1. bct Sn (I4/mmm, no. 139), ε_biax = -1.2% in the (110) plane: r2SCAN cell parameter a 3.534 Å, c-axis lattice parameter 4.325 Å, density 7.300 g/cm³, average nearest-neighbour interatomic distance 3.280 Å, shortest center-to-vertex distance in the Sn coordination polyhedron 3.280 Å, longest Sn–neighbour distance in the first coordination sphere 3.534 Å [experimental value: unstrained Sn (I4/mmm): a = 3.182, c = 5.831 Å (diffraction); unstrained Sn (white, I41/amd): density 7.265 g/cm³]
2. PtPdSi2 (Pmc2_1, no. 26), [001] axis strained by +2%, remaining dimensions unchanged: PET-MAD-S 1.6 (machine-learned potential) ΔE vs. the undeformed cell 4.133 meV atom⁻¹, uniaxial tensile stress (negative in compression) 4.368 GPa
3. Na3Bi (Fm-3m): PW91 average volume per atom 28.6 Å³ per atom
4. CrCl3, sheet, +3% biaxial strain in its plane: PBEsol largest local magnetic moment (spin contribution) 2.661 Bohr magnetons, ΔE vs. the undeformed cell 9.989 meV atom⁻¹, average in-plane stress (tensile positive) 1.340 N/m
5. cubic PbZrO3, input space group Pmmm, No. 47: PBE density 7.892 g/cm³, average nearest-neighbour interatomic distance 2.262 Å, cell parameter a 4.177 Å, minimum nearest-neighbour distance for Pb 2.954 Å [experimental value: density 7.9826 g/cm³ (cubic perovskite, 520 K, X-ray density from lattice constant), a = 4.15 Å (cubic, 573 K)]
6. cinnabar-type CdTe (P3_121, no. 152): PBE cell parameter a 4.599 Å, c-axis lattice parameter 10.46 Å, density 6.240 g/cm³, average nearest-neighbour interatomic distance 2.881 Å, shortest center-to-vertex distance in the Te coordination polyhedron 2.881 Å, longest Te–neighbour distance in the first coordination sphere 2.891 Å [experimental value: CdTe (F-43m): density 5.85 g/cm³ (polycrystal, hot-pressed)]
7. Pt5Te4 (P21/c), on the lattice of Pt5Se4: optB88-vdW DOS within ~0.4 eV of EF 0.303 states/eV per atom
8. TaTiC2 (P4/mmm, no. 123), under 5 GPa: LDA+SOC DOS within ~0.2 eV of EF 0.300 states/eV per atom, ⟨vF⟩ 6.824 10⁵ m/s
9. TiPdSi2 (Pmc2_1, no. 26), [001] axis strained by -3.6%, remaining dimensions unchanged: PBEsol average nearest-neighbour interatomic distance 2.426 Å, shortest center-to-vertex distance in the Ti coordination polyhedron 2.433 Å, longest Ti–neighbour distance in the first coordination sphere 2.761 Å
10. Cd2ZnI6 (P-3m1, no. 164): LDA average volume per atom 32.3 Å³ per atom
11. W3MoO12 (Pmm2), -4.5% biaxial strain in the (001) plane, other dimensions held: PBE (remark: doubtful: the gap is so narrow that the bands may be inverted) electron band mass 0.24 m₀
12. AlN (Fm-3m, no. 225), ε_biax = +2% in the (111) plane: r2SCAN calculated band gap 4.91 eV [experimental value: unstrained AlN (P63mc): band gap 6.0 eV (direct)]
13. CdZnSSe (P3m1): PBE cell parameter a 4.107 Å, c-axis lattice parameter 13.58 Å, density 4.835 g/cm³, average nearest-neighbour interatomic distance 2.465 Å
14. tetragonal perovskite BaTiO3: LDA average volume per atom 12.3 Å³ per atom [experimental value: volume 12.86 Å³/atom (diffraction)]
15. Ba3SrNb2O9 (P6_3/mmc, no. 194), -0.75% [1-100] uniaxial strain: PBEsol average volume per atom 16.4 Å³ per atom [experimental value: unstrained Ba3SrNb2O9 (P63/mmc): volume 16.33 Å³/atom (diffraction)]
16. ZnCo2S4 (Fd-3m): PBEsol average volume per atom 15.2 Å³ per atom
17. SnSb2S2Te2, sheet, -1% in-plane biaxial strain: PBEsol ΔE vs. the undeformed cell 1.492 meV atom⁻¹, average in-plane stress (tensile positive) -1.119 N/m
18. TaN (P6_3/mmc, no. 194): PBE average volume per atom 10.8 Å³ per atom [experimental value: volume 9.89 Å³/atom (diffraction)]
19. TaNbO4 (Cmmm), at 4 GPa: PBE average volume per atom 11.8 Å³ per atom
20. InBNP (R3m, no. 160): r²SCAN+D3(BJ) average volume per atom 13.8 Å³ per atom
21. LaVSe4 (P2/m, no. 10): HSE06 largest local magnetic moment (spin contribution) 1.722 Bohr magnetons
22. Ti2STe2Se, sheet, +0.5% biaxial strain in its plane: revPBE calculated band gap 0.00 eV
23. SiSn (P3m1, no. 156), ε_biax = +1.5% in the (0001) plane: MACE-MPA-0 (machine-learned potential) ΔE vs. the undeformed cell 3.398 meV atom⁻¹, average in-plane stress (tensile positive) 1.307 GPa
24. Gd2GaAlO6 (R-3, no. 148): MACE-MPA-0 (machine-learned potential) average volume per atom 11.0 Å³ per atom